BaSrCdLaTe$_{4}$ in Imma, orthorhombic, Imma order with 100% unlike pairs
functional: r²SCAN
density of states within about 0.4 eV of the Fermi level: 0.572 states/eV per atom
energy relative to the P2/m order: 14.09 meV/atom

BaPbBi$_{2}$ in Cmcm, orthorhombic, on the lattice of BaSnBi2
functional: HSE
theoretical band gap: 0.00 eV

CrAu$_{4}$ in I4/m, tetragonal
functional: rMS-RPBEl
net moment: 0.77 μB per atom

Sr4N2HBr in R-3m
functional: TASK
mean electron mass: 0.90 electron masses

Pd$_{4}$Ge in P$\bar{1}$, triclinic
functional: GGA-PBEsol
energy of formation: -0.37 eV per atom

copper thiophosphate (Cu$_{3}$PS$_{4}$) in P$\bar{4}$3m, cubic
functional: r²SCAN
bulk modulus: 88 GPa

Fe$_{5}$Ni$_{2}$ in C2/m, monoclinic
functional: GGA-PBEsol
density: 8.557 g/cm³
mean distance to the nearest neighbour: 2.418 Å
lattice constant a: 8.770 Å
lattice constant b: 2.863 Å
lattice constant c: 6.198 Å
β of the conventional cell: 98.42 °

MgZnO2 in P3m1, +3% uniaxial strain along [11-20], other dimensions held
functional: rSCAN
mean electron mass: 0.27 electron masses

SnGeSe$_{2}$ in R$\bar{3}$m, rhombohedral
functional: PET-OMAD-S (machine-learned potential)
volume: 23.8 Å³ per atom

MgPb$_{3}$TeSe$_{3}$ in P1, triclinic, on the lattice of MgCd3TeSe3
functional: HSE
theoretical smallest direct gap: 1.281 eV

K$_{2}$LiP in Cmcm, orthorhombic
functional: B3LYP
theoretical band gap: 2.07 eV

Zr$_{3}$As$_{4}$ in I$\bar{4}$3d, cubic
functional: MS-PBEl
density of states within about 0.4 eV of the Fermi level: 0.245 states/eV per atom

Ta$_{5}$Nb$_{2}$ in I4/mmm, tetragonal
functional: PET-OMAD-S (machine-learned potential)
energy of formation: 0.00 eV per atom

YNiAg in Pmma, orthorhombic
functional: rSCAN
remark: doubtful: it includes the strain energy of another functional's geometry
energy of formation: -0.30 eV per atom

C8H16N2O8S2 in P-1, -1% uniaxial strain along [001]
functional: rVV10
mean electron mass: 3.56 electron masses

Sr3Ta2TiO9 in P-3m1
functional: GGA-PBEsol
density of states within about 0.4 eV of the Fermi level: 0.219 states/eV per atom
shear modulus (Hill average): 96.59 GPa
Young's modulus (Hill average): 247.3 GPa
elastic constant C11: 308.7 GPa
elastic constant C12: 115.7 GPa
elastic constant C13: 137.9 GPa

ZrNbCu$_{2}$Sn$_{4}$ in Cm, monoclinic
functional: GGA-PBEsol
volume: 18.9 Å³ per atom

delta-Ni$_{5}$Ga$_{3}$
functional: HSE12s
theoretical band gap: 0.00 eV

HfSb in Cmcm, orthorhombic
functional: GGA-PBEsol
density of states within about 0.4 eV of the Fermi level: 0.530 states/eV per atom
energy relative to the P63/mmc structure: -124.3 meV/atom

MoNi3 in Pmmm
functional: r²SCAN
volume: 11.7 Å³ per atom
experiment: MoNi3 (Pmmn): volume 11.90 Å³/atom (diffraction)

carbon diselenide (CSe$_{2}$) in Pa$\bar{3}$, cubic, at 2 GPa
functional: DFT-LDA
volume: 22.9 Å³ per atom

Sc5GeTe4 in I4/m, +4.5% shear strain between [100] and [001]
functional: PET-MAD-S 1.6 (machine-learned potential)
energy relative to the unstrained cell: 4.060 meV/atom
shear stress: 1.182 GPa

Ba2BiTaO6 in C2/m, -0.75% uniaxial strain along [001]
functional: TASK
theoretical smallest direct gap: 3.519 eV
experiment: Ba2BiTaO6 (R-3): band gap 3.2 eV (film, 40 nm, optical absorption)

BeCdSnO$_{4}$ in P$\bar{4}$2$_{1}$m, tetragonal
functional: GGA-PBEsol
mean electron mass: 0.12 electron masses

C$_{4}$Cl$_{3}$CoO$_{4}$Ge in R3, rhombohedral
functional: PET-OMat-S+D3(BJ) (machine-learned potential)
volume: 19.5 Å³ per atom

Al$_{4}$BNP$_{4}$ in R3m, rhombohedral
functional: MACE-MPA-0 (machine-learned potential)
shear modulus (Hill average): 41.78 GPa
Young's modulus (Hill average): 110.1 GPa
elastic constant C11: 147.3 GPa
elastic constant C12: 65.26 GPa
elastic constant C13: 67.07 GPa
elastic constant C33: 228.4 GPa

Ta$_{7}$Pd$_{6}$ in R$\bar{3}$m, rhombohedral
functional: DFT-LDA
remark: doubtful: it includes the strain energy of another functional's geometry
energy of formation: -0.21 eV per atom

NaScAs$_{2}$O$_{7}$ in C2, monoclinic
functional: MN15-L
theoretical smallest direct gap: 4.834 eV

La2Mo4O15 in P21/c, +0.5% biaxial strain in the (001) plane
functional: GGA-PBEsol
energy relative to the unstrained cell: 0.198 meV/atom
mean in-plane stress, positive in tension: 0.450 GPa

HfTi$_{3}$Ge$_{2}$ in P$\bar{3}$m1, trigonal
functional: SCAN
theoretical band gap: 0.00 eV

cadmium silicon phosphide chalcopyrite, -0.8% uniaxial strain along [110]
functional: HSE
theoretical band gap: 2.05 eV
experiment: unstrained CdSiP2 (I-42d): band gap 2.2 eV

IrSeSO$_{8}$ in Cm, monoclinic
functional: r²SCAN+D3(BJ)
largest spin moment on one atom: 0.662 μB